Simulation summary

- Pd5Ag2Sn (space group I4/mmm), (116) surface: DFT (r2SCAN) E$_{vac}$ − E$_F$ 4.65 eV
- hexagonal CePdSn (space group P-62m): DFT (r2SCAN) E$_f$ -0.93 eV per atom
- Ba16ZnSc7Mo8O48 (space group I4mm): r2SCAN+U magnetic moment 0.09 Bohr magnetons per atom
- Mg7Ge(CO3)8 (space group R-3), no spin: r2SCAN+U density 3.12 g cm⁻³
- monoclinic ZnMnSi$_2$O$_6$ (space group C2/c), (13-1) surface plane: DFT (r2SCAN) surface energy per unit area 1.03 J/m2
- cubic RuSi$_{26}$C$_{27}$ (space group F-43m), (110) surface plane: DFT (r2SCAN) E$_{vac}$ − E$_F$ 5.02 eV
- trigonal SnIr$_2$O$_6$ (space group P-31m): hybrid DFT (HSE06) theoretical smallest direct band-gap energy E$_g$,dir 0.15 eV
- trigonal FeCo$_3$Al$_2$ (space group P-3m1): DFT (r2SCAN) average volume per atom 11.3 Å³ per atom
- orthorhombic In$_5$As$_3$Se$_3$ (space group Pmm2): HSEsol E$_f$ -0.46 eV per atom
- orthorhombic Ba$_2$ZnO$_3$ (space group Pnma), (111) surface plane: DFT (r2SCAN) surface energy per unit area 0.68 J/m2
- TaNb (space group Cmmm): DFT (r2SCAN) average volume per atom 18.0 Å³ per atom
- Mn3Ni (space group P-4m2): DFT (r2SCAN) E$_f$ -0.12 eV per atom
- ScPd5Sn (space group P4/mmm), (113) surface: DFT (r2SCAN) E$_{vac}$ − E$_F$ 4.54 eV
- ikunolite (Bi$_4$S$_3$) (space group R-3m): DFT (r2SCAN) bulk modulus 23 GPa
- monoclinic Ti$_2$CuSi$_2$ (space group C2/m), (31-1) surface plane: DFT (r2SCAN) surface energy per unit area 1.90 J/m2
- hexagonal Nb$_2$Co$_3$Ge (space group P6$_3$/mmc): DFT (r2SCAN) average volume per atom 13.7 Å³ per atom
- orthorhombic Cs$_2$Hg$_3$Se$_4$ (space group Ibam): r2SCAN+rVV10 E$_f$ -0.75 eV per atom
- monoclinic MgNb$_2$O$_6$ (space group P2$_1$/c): hybrid DFT (HSE06) theoretical smallest direct band-gap energy E$_g$,dir 4.94 eV [observed: MgNb2O6 (Pbcn): optical gap = 4.2 eV (single crystal, 15 K, optical absorption edge)]
- NbFeGe (space group P-62m), (010) surface: DFT (r2SCAN) surface energy per unit area 2.24 J/m2
- ZnBeSi2N4 (space group P21): hybrid DFT (HSE06) average volume per atom 9.3 Å³ per atom
- ThIr (space group Cmcm): DFT (r2SCAN) theoretical band gap E$_g$ 0.00 eV [observed: band gap = 0 eV (a metal, no gap)]
- tetragonal Ba$_7$In$_3$O$_2$ (space group I4/mmm): DFT (r2SCAN) magnetic moment 0.00 Bohr magnetons per atom
- monoclinic LiVMoO$_6$ (space group Cm): hybrid DFT (HSE06) average volume per atom 11.8 Å³ per atom
- tetragonal Ti$_2$Mn (space group I4/mmm): DFT (r2SCAN) E$_f$ -0.06 eV per atom
- orthorhombic Na$_3$PdAs$_3$ (space group Pnma), (010) surface plane, slab: large: the study of adsorption in BEEF-vdW (on RPBE's structures) σ(E$_{ads}$) of OH from the BEEF-vdW ensemble 0.24 eV, σ(E$_{ads}$) of OOH from the BEEF-vdW ensemble 0.34 eV, BEEF-vdW ensemble standard deviation of E$_{ads}$(OH) − E$_{ads}$(OOH) 0.18 eV
- tetragonal Sc$_2$TiCo$_5$B$_2$ (space group P4/mbm): DFT (PBEsol) theoretical band gap E$_g$ 0.00 eV
- monoclinic AlNbO$_4$ (space group Cm): hybrid DFT (HSE06) average volume per atom 11.9 Å³ per atom
- tetragonal Ga$_2$SiS (space group I-42d): DD-RSH-CAM with spin-orbit coupling theoretical band gap E$_g$ 2.11 eV
- ScHf2Sb (space group Cmcm): r2SCAN+rVV10 E$_f$ -0.61 eV per atom
- YMn6Ge6 (space group P6/mmm, #191): DFT (r2SCAN) average volume per atom 14.6 Å³ per atom
- anti-ThCr2Si2-type Er$_2$BiO$_2$: DFT (r2SCAN) bulk modulus 81 GPa
- orthorhombic Cr$_{11}$Si$_{24}$As (space group F222): r2SCANh theoretical band gap E$_g$ 0.00 eV